TM run on Rb4AuI2Cl (P-1) (remark: doubtful: it includes the strain energy of another functional's geometry) finished: total energy with respect to the P2/m-ordered phase = 8.589 meV per atom
DFT-PBEsol run on NbHfB2 (Amm2) finished: DOS within ~0.2 eV of EF = 0.344 states/eV per atom, average vF = 5.194 10⁵ m/s
DFT-PBEsol run on HfTa6P4 (P-6m2) (remark: doubtful: the cell is unstable against strain in DFT) finished: C11 = 59.41 GPa, C12 = 480.5 GPa, C13 = 151.0 GPa, C33 = 313.4 GPa, C44 = 101.9 GPa
DFT-HSE06 run on Pt2NbGe2 (I4/mmm) finished: theoretical energy band gap = 0.00 eV
mBJ run on ordered Cd0.75Hg0.25S (Amm2), (010) in-plane biaxial strain of +1.5%, no out-of-plane cell relaxation finished: median photon energy of the optical transitions = 6.698 eV
r2SCAN+D3(BJ) run on C3H6S (P2_1/c) (remark: doubtful) finished: electron effective mass m* = 3.44 m₀
PET-MAD-S 1.6 (machine-learned potential) run on Ga3Al2P4Bi (R3m) finished: mean atomic volume = 22.3 Å³/atom
DFT-r2SCAN run on Mg3Hg3Se4Te2 (P3m1), at 1 GPa finished: lattice constant a = 4.376 Å, c-axis length = 21.29 Å, mass density = 5.858 g/cm³, mean NN distance = 2.631 Å, shortest bond length from Mg to its first coordination sphere = 2.555 Å, longest Mg bond length in the first coordination shell = 2.782 Å
mBEEF run on Nb2V3Mo (R-3m), -1% biaxial strain in the (0001) plane (remark: doubtful: the average over energy may be far from the value at the Fermi level itself, and can even change the other way) finished: DOS within ~0.2 eV of EF = 0.749 states/eV per atom
DFT-HSE06 run on Cd2SnS3 (Immm), in the Pb2SnS3 lattice finished: theoretical minimum direct energy gap = 1.917 eV
DFT-r2SCAN run on BaCoCu2 (R-3m) finished: mean atomic volume = 21.7 Å³/atom
DFT-PBEsol run on Ba3MoO6 (C2/m), [100], [010] shear strain component = +4.5% finished: theoretical minimum direct energy gap = 2.362 eV
r2SCAN+rVV10 run on C2H12F6N6Ti (C2/m), biaxially strained by +1.2% in the (001) plane (remark: doubtful) finished: direction-averaged hole mass mh (harmonic mean) = 2.212 m₀
DFT-HSE06 run on BaB2HfO6 (R-3) finished: theoretical minimum direct energy gap = 6.654 eV, direction-averaged hole mass mh (harmonic mean) = 3.608 m₀
DFT-PBEsol run on La2Au6Tl (P-3m1) finished: DOS within ~0.2 eV of EF = 0.448 states/eV per atom, G_VRH = 18.58 GPa, modulus of elasticity (Hill average) = 52.41 GPa, C11 = 112.5 GPa, C12 = 79.88 GPa, C13 = 92.29 GPa
r2SCAN+D3(BJ) run on C5H5NO3 (P-1) finished: lattice constant a = 4.750 Å, b lattice parameter = 5.608 Å, c-axis length = 10.16 Å, mass density = 1.638 g/cm³, mean NN distance = 1.167 Å [measured: a = 4.912, b = 5.691, c = 10.464 Å (single crystal, 293 K, single-crystal X-ray diffraction, on the paper's own axes)]